First-principles data

Task: estimate the DFT-PBE result for ZnInAlO4 in Imma (+3.38% shear strain between [100] and [001]).
Answer: energy relative to the unstrained cell 3.941 meV/atom and shear stress 3.245 GPa

Task: estimate the rev-vdW-DF2 result for diamond-cubic germanium in Fd-3m.
Answer: bulk modulus 60 GPa
Measurements on Ge (Fd-3m) find a bulk modulus of 77 GPa (298 K).

Q: What does DFT-PBEsol give for Ge3MgO6Zn2 in P3m1 (lattice parameters set to MgSn3Zn2O6 values) (remark: doubtful)?
A: The hole mass (harmonic mean over directions) is 1.819 m_e.

Task: estimate the vdW-DF-cx result for Au3In2 in P-3m1.
Answer: computed band gap 0.0 eV

Task: estimate the GFN1-xTB (tight binding) result for ordered AlP0.25As0.75 in Amm2 (shear strain of +5.4% between the [001] and [010] directions).
Answer: lowest optical phonon at the zone centre (negative if imaginary) 45.47 cm⁻¹

Q: What does GW (G0W0 from PBE) give for Cd3Se2Te in P3m1 (+3% biaxial strain parallel to (0001))?
A: The computed smallest direct gap is 0.660 eV.

Q: What does r2SCAN+D3(BJ) give for ZrSnSe4 in P-3m1 (+2% biaxial strain in the (0001) plane)?
A: The strain normal to the (0001) plane is -1.247 %.

Task: estimate the DFT-PBEsol result for C2SiZr in P63mc.
Answer: density 4.519 g/cm³, mean distance to the nearest neighbour 1.951 Å, lattice constant a 3.357 Å, lattice constant c 10.79 Å and mean distance from the Zr site to its 4 nearest neighbours 2.130 Å

Task: estimate the DFT (LDA) result for ordered Ta0.25Nb0.75N in P-6m2 (+1% biaxial strain parallel to (10-10)).
Answer: computed band gap 0.0 eV

Q: What does PBEsol+D3(BJ) give for BaBiFS2 in P4/nmm?
A: The formation energy is -2.0 eV per atom.

Q: What does HSE06@PBE give for a two-dimensional crystal of gallium mononitride?
A: The computed band gap is 3.5 eV.

Task: estimate the hybrid DFT (HSE06) result for KNbO3 in Pm-3m.
Answer: computed band gap 2.8 eV

Task: estimate the PET-OMAD-S (machine-learned potential) result for AsFeSb in Pmn21 (-0.5% biaxial strain parallel to (001)).
Answer: volume 17 Å³ per atom

Task: estimate the DFT-PBEsol result for Au4Cr in I4/m.
Answer: density of states within about 0.2 eV of the Fermi level 0.515 states/eV per atom, spin polarisation near the Fermi level 30.71 % and largest spin moment on one atom 3.574 μB
Experimentally, Au4Cr (I4/m) has an ordered moment of 3.2 μB (Au4X structure, for Cr, literature magnetic measurement).

Q: What does GW (G0W0 from PBE) give for BaMgC2O6 in R-3m (started as R-3m)?
A: The computed smallest direct gap is 7.093 eV.

Q: What does GFN1-xTB (tight binding) give for 10H-carborundum in P3m1 (under uniaxial strain of -1% in the [0001] direction)?
A: The electron effective mass is 0.61 electron masses.
In the lab, unstrained SiC (α, wurtzite, P63mc) shows an electron mass of 0.6 m_e.

Task: estimate the HSE06@PBE result for Ge3SiO8 in P2 (+4.5% shear strain between [001] and [010]).
Answer: computed smallest direct gap 3.885 eV

Q: What does rev-vdW-DF2 give for β-BiI in C2/m (+0.5% biaxial strain in the (100) plane)?
A: The energy relative to the unstrained cell is 0.182 meV/atom and the mean in-plane stress, positive in tension is 0.155 GPa.

Q: What does PET-OMAD-S (machine-learned potential) give for AuInS3 in C2/c?
A: The lowest optical phonon at the zone centre (negative if imaginary) is 43.05 cm⁻¹.

Task: estimate the DFT-PBEsol result for ILaS4Sc2 in P4/mmm (under uniaxial strain of -3% in the [100] direction) (remark: doubtful).
Answer: mean electronic relative permittivity 6.353 and long-wavelength refractive index (mean over directions) 2.521

Task: estimate the GFN1-xTB (tight binding) result for ordered Al0.75In0.25As in P-43m.
Answer: lowest optical phonon at the zone centre (negative if imaginary) -28.89 cm⁻¹

Task: estimate the LAK result for HfO6Pb2Ti in P4/mmm.
Answer: volume 13 Å³ per atom

Q: What does DFT-PBE give for IrMo2Si4Zr in Pm?
A: The magnetic moment is 0.1 μB per atom.

Task: estimate the GFN1-xTB (tight binding) result for a two-dimensional crystal of MoS2Se2W (under an in-plane biaxial strain of +0.75%) (remark: without LO-TO splitting).
Answer: highest zone-center phonon 394 cm⁻¹